PBEsol predicts that Zn₂Hg₂CdTe₅(0 1 0) (space group Imm2, no. 44) (4.5-Å-thick slab) has a surface formation energy of 0.20 J/m2.

HSE06 predicts that a nanosheet of rhombohedral molybdenum disulfide (3L) (remark: doubtful) has an ionization potential (IP) of 5.81 eV. Experimentally, MoS2 (2H monolayer, P63/mmc) has an ionisation energy of 6.02 eV (monolayer, UPS).

PBE predicts that the (1 1 0) surface plane of HfSiO₄ (hafnium silicate) (space group F4̄3m, no. 216) (5.8-Å-thick slab) has an electron affinity of 4.52 eV.

PW91 gives ordered Si₁.₅Ge₀.₅C(1 1 0) (space group C222₁, no. 20) (13.6-Å-thick slab) (remark: doubtful: it includes the strain energy of another functional's geometry) a surface formation energy of 1.12 J/m2.

PET-OMAD-S (machine-learned potential) gives body-centered cubic lithium a bulk modulus B0 of 13 GPa. Experimentally, it has a bulk modulus of 12 GPa (bcc).

PET-OMat-S (machine-learned potential) predicts that the neutral La vacancy in Zn₂Th₃La (space group Fmm2, no. 42) (relative to the pure elements, supercell of 24 atoms) has a formation energy of 2.16 eV.

PBE gives NbTaO₅(1 0 0) (space group Pmn2₁, no. 31) (7.7-Å-thick slab) an average nearest-neighbor distance of 1.866 Å, a geometric slab thickness excluding atomic radii of 6.320 Å and a shortest nearest-neighbor distance of 1.823 Å.

PBE gives CsMn2P2 (space group I4/mmm) a DOS near EF (about ±0.4 eV) of 0.656 states/eV per atom, a spin polarisation in the vicinity of the Fermi level of -60.72 % and a largest local magnetic moment (spin contribution) of 1.716 Bohr magnetons. Measurements on it find an ordered moment of 2.94 μB (for Mn, 3.5 K, neutron powder diffraction).

PET-OMAD-S (machine-learned potential) predicts that a P atom occupying a Sb lattice site in Au₅Sb (space group R32, no. 155) (substitution level 1/4) has a substitutional energy of 0.72 eV.

PBEsol predicts that Sb4S3Te3 (space group Cm) (remark: without LO-TO splitting) has a maximum zone-center phonon frequency (no LO-TO splitting) of 247 cm⁻¹.

LDA gives rock-salt zirconium carbide a DOS near EF (about ±0.2 eV) of 0.155 states/eV per atom and an average electron speed at the Fermi level of 5.581 10⁵ m/s.

PBEsol predicts that the (100) surface of Os4Cd3Si3 (space group C2/m) (7.0 Å film) has a surface formation energy of 1.52 J/m2.

PBE+D3(BJ) gives the (0 0 1) surface plane of CdSb (cadmium antimonide) (space group Pbca, no. 61) (13.1-Å-thick slab) a theoretical Eg (direct) of 0.491 eV.

PBE+D3(BJ) predicts that a nanosheet of ZrHf₂S₄Se₂ (space group C2/m, no. 12) (2L) has an ionization potential (IP) of 5.92 eV.

r²SCAN gives a neutral N vacancy (site 3 of 4) in TiNb7N8 (space group Pmm2) (32-atom cell) a DOS near EF (about ±0.4 eV) of 0.287 states/eV per atom.

SCAN gives Cs₆O₂ICl(112̄0) (space group P6̄m2, no. 187) (8.1-Å-thick slab) an electron affinity of 0.71 eV.

PBE gives orthorhombic Bi2Se3 (space group Pnma) a lattice parameter a of 12.56 Å, a b-axis length of 4.157 Å, a lattice constant c of 11.60 Å, a density of 7.181 g cm⁻³, an average nearest-neighbor distance of 2.795 Å and a shortest nearest-neighbor distance of 2.739 Å. Experiment gives it a = 11.83, b = 4.09, c = 11.62 Å (diffraction, on the paper's own axes). Experiment gives Bi2Se3 (tetradymite, R-3m) a density of 7.51 g/cm³.

PBE gives Ti₄N₄SO (space group Cm, no. 8) an electron effective mass m* of 1.01 m_0.

LDA gives Al₃CuCo (space group P3m1, no. 156) (remark: doubtful: it includes the strain energy of another functional's geometry) a ΔHf of -0.45 eV per atom.

PBE predicts that a (100) film of Ni2Ag3 (about 8 Å thick) has a work function Φ of 4.50 eV.

LDA gives ZnTl₂GeSe₄ (space group I4̄2m, no. 121) (remark: doubtful: it includes the strain energy of another functional's geometry) a ΔHf of -0.39 eV per atom.

RPBE gives B1 cadmium selenide(1 1 0) (16.0-Å-thick slab) (remark: doubtful) a work function Φ of 4.82 eV.

HSE06 gives the neutral Cl vacancy in CrAgCs₂Cl₆ (space group P3̄m1, no. 164) (periodic cell with 30 atoms) (remark: doubtful) a theoretical largest gap near EF of 2.391 eV.

MACE-MPA-0 (machine-learned potential) gives cuprite (cuprous oxide) an isotropic shear modulus μ (Hill approximation) of 8.61 GPa, a Hill-averaged Young's modulus of 25.20 GPa, a second-order elastic constant C11 of 130.9 GPa, a second-order elastic constant C12 of 107.3 GPa, a second-order elastic constant C44 of 6.95 GPa and a Poisson's ratio νH in the Hill approximation of 0.464. Measurements on Cu2O (Pn-3m) find a shear modulus of 10.35 GPa (cuprite), a Young's modulus of 30.12 GPa, a C11 of 121 GPa (cuprite, simple cubic, quoted earlier experiment), a C12 of 100.3 GPa (pulse-echo), a C44 of 12.1 GPa (pulse-echo) and a Poisson's ratio of 0.453 (Cu2O type, 293 K, Hill average from single-crystal elastic constants, ultrasonic pulse).

PBEsol predicts that a neutral S self-interstitial in zinc-blende cadmium sulfide (periodic cell with 32 atoms) has a displacement d_max of the most displaced host atom of 1.105 Å.

optB88-vdW predicts that the (001) surface of CoAl4 (space group I4/m) (3.8 Å film) (remark: doubtful: it includes the strain energy of another functional's geometry) has a surface formation energy of 1.04 J/m2.

PET-OMAD-S (machine-learned potential) predicts that NiAs-type vanadium phosphide(101̄0) (space group P6₃/mmc, no. 194) (13.4-Å-thick slab) has a surface formation energy of 1.75 J/m2.

PET-OMAD-S (machine-learned potential) gives the neutral Hf vacancy (site 1 of 2) in Hf₆C₅ (space group C2/m, no. 12) (33-atom supercell, C-rich conditions) a formation energy of 5.17 eV.

rev-vdW-DF2 predicts that a Cl atom occupying a S lattice site (site 1 of 3) in MoTaS₃Se (space group P3m1, no. 156) (substitution level 1/12) has a lattice parameter a of 3.273 Å, a lattice constant c of 12.48 Å, an average bond length at the dopant site (3 nearest neighbors) of 2.556 Å and a lattice volume change on a per-atom basis of 0.006 %.

SevenNet-l3i5 (machine-learned potential) predicts that Bi₂Pd₂Rb₃CsAs₂ (space group Amm2, no. 38) has a V/N of 37.7 Å3/atom.

PBEsol predicts that ZrHfCs₄I₇Br₅ (space group P1, no. 1) (remark: doubtful) has a harmonic average of the effective mass of holes over crystal directions of 0.744 m_0.

r²SCAN predicts that a Li atom occupying a Zn lattice site in CdZn₂Mg₃O₆ (space group P31m, no. 157) (substitution level 1/6) has a lattice parameter a of 5.722 Å, a lattice constant c of 5.231 Å, an average bond length at the dopant site (4 nearest neighbors) of 1.963 Å and a lattice volume change on a per-atom basis of -0.938 %.